With GGA-PBE, we obtain for FeCoNi (010) [Imm2] (7.0 Å film) a N(E) within ~0.2 eV of EF of 1.145 states/eV per atom, a degree of spin polarisation around EF of -72.41 % and a largest local spin magnetic moment μ_spin of 2.935 Bohr magnetons. With B3LYP, we obtain for a neutral Te vacancy defect (next to 3 Sb) in GST-124 [R3m] (28-atom cell) (remark: doubtful) a computed largest Eg near the Fermi energy of 0.675 eV and a computed energy gap between occupied and unoccupied states of 0.675 eV. With GGA-PBE, we obtain for ordered AlP0.5As0.25Sb0.25 [Cm] an atomic volume of 24 Å³/atom. Calculations on a two-dimensional crystal of diantimony triselenide [Pnma] (3 layers) with HSE06@PBE yield a computed band gap of 1.2 eV. In the lab, bulk Sb2Se3 (orthorhombic, Pnma) shows a band gap of 1.2 eV (0 K, approximate). Calculations on Au on the Pd site in palladium monoselenide [P-3m1] (1 in 18) with SevenNet-0 (machine-learned potential) yield a substitution energy of 0.8 eV. With HSE06@PBE, we obtain for Mg2SSe [P-4m2] a computed largest Eg near the Fermi energy of 3.779 eV and a computed energy gap between occupied and unoccupied states of 3.779 eV. With GGA-PBE, we obtain for cubic zirconium(III) nitride (110) (9.8 Å film) a N(E) within ~0.2 eV of EF of 0.373 states/eV per atom. Calculations on zinc-blende cadmium monosulfide (110) (6.2 Å film) with SCAN yield an E_vac − E_CBM of 4.0 eV. Experiment gives CdS (P63mc) an electron affinity of 4.8 eV (single crystal, photoemission). With DFT-LDA, we obtain for Zr on the Hf site (next to 6 N) in Hf3CN2 [P-3m1] (under +0.8% of biaxial strain in the (0001) plane ({111} on the underlying cubic axes), 16.7% Zr) a N(E) within ~0.4 eV of EF of 0.276 states/eV per atom. Calculations on a neutral interstitial H atom in elemental selenium [P3121] (under -1% of biaxial strain in the (0001) plane, 27-atom cell, from the pure elements) with PBE+D3(BJ) (remark: doubtful) yield an E_form of 0.6 eV. Calculations on a neutral Ta antisite on the Nb site in Ta2NbC3 [P-3m1] (24-atom cell) with GGA-PBEsol yield an average outward displacement of the defect's nearest neighbors of -0.009 Å and a maximum host-atom displacement Δr_max of 0.010 Å. Calculations on Sc on the Zr site (site 1 of 2) in a sheet of HfZr2TaS8 (1 in 4) with r²SCAN yield a vacuum work function of 5.3 eV. With SevenNet-l3i5 (machine-learned potential), we obtain for ordered ZnGeAs0.5P1.5 [C2] an atomic volume of 21 Å³/atom. With GGA-PBEsol, we obtain for the (001) surface of NaLiV2O6 [C2/c] (8.0 Å film) an E_vac − E_CBM of 4.4 eV. Calculations on the (100) surface of InGa2P2As [Imm2] (4.0 Å film) with HSE06@PBE yield an E_vac − E_VBM of 5.8 eV. With PET-OMAD-S (machine-learned potential), we obtain for PbSi5 (11-20) [P3m1] (6.0 Å film) a specific surface energy of 0.9 J m-2. With DFT-LDA, we obtain for copper disulphide [Pa-3] a N(E) within ~0.4 eV of EF of 0.490 states/eV per atom. With GGA-PBEsol, we obtain for a neutral Se vacancy defect in stannite Cu2HgSnSe4 [I-42m] (32-atom cell, from the pure elements) (remark: doubtful) an E_form of 1.7 eV. Calculations on delafossite silver aluminium oxide (11-20) [R-3m] (5.8 Å film) with GGA-PBEsol yield an E_vac − E_VBM of 5.5 eV. With HSE06@PBE, we obtain for F substituting for Cl in monoclinic KO3Cl [P21/m] (1 in 8) a computed largest Eg near the Fermi energy of 4.433 eV and a computed energy gap between occupied and unoccupied states of 4.433 eV. Experiment gives undoped KO3Cl (P21/m) a band gap of 8.0 eV (reflection and photoemission yield spectra). With r²SCAN, we obtain for a neutral Au vacancy defect in beta-Ti3Au (32-atom cell) a N(E) within ~0.4 eV of EF of 1.080 states/eV per atom. With GGA-PBE, we obtain for BaPt5 [P6/mmm] a unit-cell edge length a of 5.607 Å and a c-axis length of 4.351 Å. When BaPt5 (P6/mmm) is measured, a = 5.505, c = 4.342 Å (CaCu5 type, quenched high-temperature phase). Calculations on CuPt-ordered InGaSb2 [R3m] with AM05 (remark: doubtful: it includes the strain energy of another functional's geometry) yield an enthalpy of formation of -0.1 eV atom⁻¹. Calculations on W3Ge2Si4 [C2/m] with DFT-LDA yield a shortest interatomic distance d_min of 2.556 Å.